Simulation summary

Calculations on the barium zirconium niobium oxide Ba3ZrNb2O9 (space group P4/mmm) with MACE-MPA-0 (machine-learned potential) yield a bulk modulus of 154 GPa.

Calculations on HfSSe (space group P3m1) with PBE+D3(BJ) yield a bulk modulus of 38 GPa.

With GGA-PBE, we obtain for HfGeO4 (space group P2_1/c) a bulk modulus of 204 GPa. When HfGeO4 (I41/a) is measured, the bulk modulus is 242 GPa.

Calculations on the lutetium tantalum oxide LuTaO4 (space group R-3m) with PET-OMat-S+D3(BJ) (machine-learned potential) yield a bulk modulus of 241 GPa.

Calculations on Ge (space group I4/mmm) with GGA-PBEsol yield a bulk modulus of 62 GPa. In the lab, Ge (diamond, Fd-3m) shows a bulk modulus of 77.2 GPa (298 K).

Calculations on Ba-I with r²SCAN yield a bulk modulus of 8 GPa. As measured, it has a bulk modulus of 9.3 GPa (quoted experiment).

With PET-OMat-S (machine-learned potential), we obtain for Mg2Cd2STe3 (space group Pmm2) a bulk modulus of 37 GPa.

With PET-OMat-S (machine-learned potential), we obtain for the zinc mercury telluride Zn5HgTe6 (space group P3m1) a bulk modulus of 40 GPa.

With PET-OMat-S (machine-learned potential), we obtain for the hafnium tungsten molybdenum nitride Hf2WMoN4 (space group P4mm) a bulk modulus of 289 GPa.

With r²SCAN, we obtain for the gallium phosphide GaP a bulk modulus of 90 GPa. As measured, it has a bulk modulus of 88.7 GPa (zincblende).

Calculations on beta-AlNi with EAM (force field) yield a bulk modulus of 100 GPa. When it is measured, the bulk modulus is 166 GPa.

Calculations on Mg3ZnSe4 (space group Pm-3m) with GGA-PBEsol yield a bulk modulus of 68 GPa.

Calculations on B5N4P (space group R3m) with PET-MAD-S 1.6 (machine-learned potential) yield a bulk modulus of 293 GPa.

Calculations on the strontium selenide SrSe (space group Fm-3m) (at the lattice parameters of SrTe) with SevenNet-l3i5+D3(BJ) (machine-learned potential) yield a bulk modulus of 16 GPa. In experiments on unstrained SrSe (rock-salt, Fm-3m), the bulk modulus is 43 GPa.

With MACE-MPA-0+D3(BJ) (machine-learned potential), we obtain for MgGeO3 (space group R32) a bulk modulus of 173 GPa. Measurements on MgGeO3 (ilmenite, R-3) find a bulk modulus of 195 GPa (diamond-anvil powder XRD).

Calculations on the barium hafnium zirconium oxide Ba2HfZrO6 (space group P4/mmm) with PBE+D3(BJ)-ATM yield a bulk modulus of 158 GPa.

With EAM (force field), we obtain for Fe6PtNi (space group P4/mmm) (remark: doubtful: it relaxed to a cell whose proportions differ from the given one's by over 8%) a bulk modulus of 193 GPa.

With MACE-MPA-0 (machine-learned potential), we obtain for La8N4Te3Se3 (space group Pm) a bulk modulus of 54 GPa.

Calculations on In2PSb (space group P4/mmm) with SevenNet-0 (machine-learned potential) yield a bulk modulus of 62 GPa.

With SevenNet-l3i5 (machine-learned potential), we obtain for scheelite-type AgReO4 a bulk modulus of 25 GPa. Experiment gives it a bulk modulus of 31 GPa.

With MACE-MPA-0 (machine-learned potential), we obtain for the scandium indium gallium oxide ScInGa2O6 (space group R3) a bulk modulus of 176 GPa.

Calculations on the barium aluminum niobium oxide Ba2AlNbO6 (space group P4/mmm) with GGA-PBE yield a bulk modulus of 151 GPa.

With GGA-PBE, we obtain for fluorite-type CuAl2 (space group Fm-3m) a bulk modulus of 97 GPa. When CuAl2 (I4/mcm) is measured, the bulk modulus is 117 GPa (powder, equation of state fit).

Calculations on the titanium vanadium oxide Ti3VO6 (space group Pm) with PET-OMat-S (machine-learned potential) (remark: doubtful: it relaxed to a cell whose proportions differ from the given one's by over 8%) yield a bulk modulus of 105 GPa.